MS0 predicts that AlB4P4Sb (I-4, #82) has a calculated minimum direct energy gap of 2.209 eV.
DFT (r2SCAN) gives ordered Mg0.75Hg0.25S (Cmmm, #65) an average volume per atom of 18.6 Å³ per atom.
DFT-PBEsol gives intermetallic TiTaZn4 (P4/mmm, #123) an ab-plane ρ × λ of 9.478 10⁻¹⁶ Ω m², a ρ_0 × λ (∥ c) of 31.93 10⁻¹⁶ Ω m², a Hill-averaged Poisson ratio of 0.272, a v_L (polycrystal) of 4.948 km/s, a v_t (polycrystal) of 2.768 km/s and a Debye temperature Θ_D from the average sound velocity of 375.3 K.
HISS gives intermetallic Ag3CuIn2 (Pm, #6) an average volume per atom of 18.1 Å³ per atom.
hybrid DFT (HSE06) predicts that IrPdCuGa (F-43m) has a formation energy of -0.44 eV atom⁻¹.
DFT-PBEsol predicts that ordered W0.2Mo0.8 (C2/m, #12) has a calculated VBM–CBM gap of 0.00 eV.
SevenNet-l3i5 (machine-learned potential) gives the scandium niobium selenide ScNbSe4 (P2/c, #13) an average volume per atom of 24.4 Å³ per atom.
DFT (r2SCAN) predicts that the calcium tin oxide Ca6SnO8 (Fm-3m, #225) has an average volume per atom of 14.5 Å³ per atom.
revTPSS predicts that CsZn4BiAs2 (P4/mmm) (-1% uniaxial strain along [001]) has a DOS within ~0.2 eV of E_F of 0.112 states/eV per atom.
hybrid DFT (HSE06) predicts that the yttrium indium germanide Y2InGe (Amm2, #38) (in the unit cell of La2InGe) has a DOS within ~0.2 eV of E_F of 0.585 states/eV per atom and a ⟨v_F⟩ of 4.155 10⁵ m/s.
DFT (r2SCAN) predicts that cubic antiperovskite Sr3GeO (Pm-3m, #221) has a mass per unit volume of 4.547 g/cc, an average nearest-neighbour interatomic distance of 2.731 Å, an a of 5.044 Å and an average nearest-neighbor distance at the 12-coordinate Ge site of 3.567 Å.
r2SCAN+D4 predicts that the beryllium mercury zinc sulfide BeHgZnS3 (Imm2, #44) (-0.75% equibiaxial strain in (100)) has a lowest ω_opt(Γ) (< 0 if imaginary) of 32.00 cm-1, a ⟨ε_∞⟩ of 6.250 and a n_avg (long-wavelength limit, mean over directions) of 2.500.
DFT (LDA) predicts that L21 TiCu2Al (+1.6% equibiaxial strain in (001)) (remark: without LO-TO splitting) has a maximum zone-center phonon frequency (no LO-TO splitting) of 309 cm-1.
MACE-MPA-0 (machine-learned potential) predicts that Hf2CGe (R3m, #160) has a formation energy of -0.81 eV atom⁻¹.
DFT (r2SCAN) predicts that Ti2Ag5Au (Cmmm) (remark: doubtful: the cell and its end members may not have kept one structure) has an alloy formation enthalpy from the I4/mmm parent compounds TiAu3 and TiAg3 of -17.39 meV atom⁻¹.
hybrid DFT (HSE06) gives SnTi3CGe3 (P3m1, #156) (remark: without LO-TO splitting) a maximum zone-center phonon frequency (no LO-TO splitting) of 737 cm-1.
hybrid DFT (HSE06) predicts that Ba3Mg2ZnCu6 (C2/m) (remark: doubtful: it includes the strain energy of another functional's geometry) has a formation energy of -0.09 eV atom⁻¹.
DFT (r2SCAN) gives Heusler MnCo2Sb (Fm-3m) a lowest ω_opt(Γ) (< 0 if imaginary) of 198.1 cm-1.
DFT-PBEsol gives Ba2Ga2Al2Se7S (Cm, #8) a CBM effective mass of 0.32 mₑ.
DFT-PBEsol gives orthorhombic tridymite (silicon dioxide) (C2221, #20) (-1% equibiaxial strain in (100)) an average volume per atom of 14.9 Å³ per atom. Experiment gives unstrained SiO2 (C2221) a volume of 15.08 Å³/atom (diffraction).
DFT-PBEsol predicts that MgAs2S6 (C2/m, #12) has a shear modulus (VRH average) of 16.50 GPa, an E_Hill of 42.03 GPa, a Hill-averaged Poisson ratio of 0.274, a v_L (polycrystal) of 4.104 km/s, a v_t (polycrystal) of 2.289 km/s and a Debye temperature Θ_D from the average sound velocity of 273.0 K.
DFT-PBEsol predicts that the strontium palladium germanide Sr2PdGe (Amm2, #38) has a lowest ω_opt(Γ) (< 0 if imaginary) of 57.43 cm-1, an e-ph coupling constant of 0.438 and an electronic mean free path at room temperature of 4.077 nm.
DFT-PBEsol gives Ta2Ru2NiCo3 (C2/m) a Debye temperature Θ_D from the average sound velocity of 460.8 K.
rev-vdW-DF2 gives the calcium thorium iodide CaThI6 (C2/m, #12) a direction-averaged hole mass m_h (harmonic mean) of 1.236 mₑ.